DFT results

With PET-MAD-S 1.6 (machine-learned potential), we obtain for Al substituting for Si in ZnSiSb2 (R3m) (1 in 13) a substitution energy of -0.99 eV. Calculations on Cl incorporated on the Te sublattice (Cl(Te)) (site 2 of 5) in SnGeSb₂Te₅ (Cm) (1 in 20) with r2SCAN meta-GGA yield a substitution energy of -1.04 eV. Calculations on a two-dimensional crystal of ordered CrSe₀.₅Te₀.₅ (P4mm) (1 layer) with rev-vdW-DF2 yield a largest spin moment on one atom of 0.347 μB. Calculations on Fe₂Co₂PtNi (P4/mmm) with DFT (PBE) yield a volume of 12.2 Å³/atom. Calculations on the (100) face of Na₄PdPtAs₄ (C2/m) (6.8 Å film) with PW91 (remark: doubtful) yield a density of states within about 0.2 eV of the Fermi level of 0.113 states/eV per atom. With r2SCAN meta-GGA, we obtain for Fe4N (Pm-3m) a density of states within about 0.4 eV of the Fermi level of 0.680 states/eV per atom, a spin polarisation near the Fermi level of -74.78 % and a largest spin moment on one atom of 3.056 μB. Experimentally, Fe4N (Pm-3m) has an ordered moment of 2.98 μB (γ' antiperovskite, for Fe, corner site Fe I). With revPBE, we obtain for Co incorporated on the Ru sublattice (Co(Ru)) (site 3 of 5) in MoRu₄ (P-6m2) (12.5% Co) (remark: doubtful) a net spin moment of the cell of 1.249 μB. Calculations on ordered YSc₁.₅In₀.₅AlN₄ (Pm) with DFT (PBEsol) yield a volume of 11.4 Å³/atom. With rVV10, we obtain for a sheet of BN (P-6m2) (2 layers) a mean distance to the nearest neighbour of 1.456 Å, a height between the outermost atoms of 3.346 Å and a mean spacing of the layers of 3.345 Å. With PET-MAD-S 1.6 (machine-learned potential), we obtain for F incorporated on the C sublattice (F(C)) (site 1 of 2) in ε-Fe2N-type tungsten semicarbide (1 in 9) a substitution energy of 2.84 eV. Calculations on a neutral C interstitial in rock-salt ScS (Fm-3m) (32-atom cell, S-rich) with MACE-MPA-0 (machine-learned potential) yield a formation energy of 2.98 eV. With PET-OMat-S (machine-learned potential), we obtain for PtGe₂ (platinum digermanide) (Pnnm) a volume of 18.2 Å³/atom. When PtGe2 (Pnnm) is measured, the volume is 17.39 Å³/atom (diffraction). Calculations on the (11-20) face of NaBiS₂ (sodium bismuth sulfide) (R-3m) (4.0 Å film) with DFT (PBEsol) yield an electron affinity of 2.59 eV. With DFT (PBE), we obtain for In incorporated on the Zn sublattice (In(Zn)) in Y₂PtZn (P4/mmm) (1 in 8) a substitution energy of -0.17 eV. With r2SCAN meta-GGA, we obtain for the (100) surface of Hf4PtCd (C2/m) (16.9 Å film) a density of states within about 0.2 eV of the Fermi level of 0.974 states/eV per atom. Calculations on Sn4S5Te3 (Cm) with DFT (PBEsol) yield a density of 5.338 g/cm³, a mean distance to the nearest neighbour of 2.667 Å, a lattice constant a of 12.80 Å, a lattice constant b of 8.070 Å, a lattice constant c of 7.318 Å and a β of the conventional cell of 123.1 °.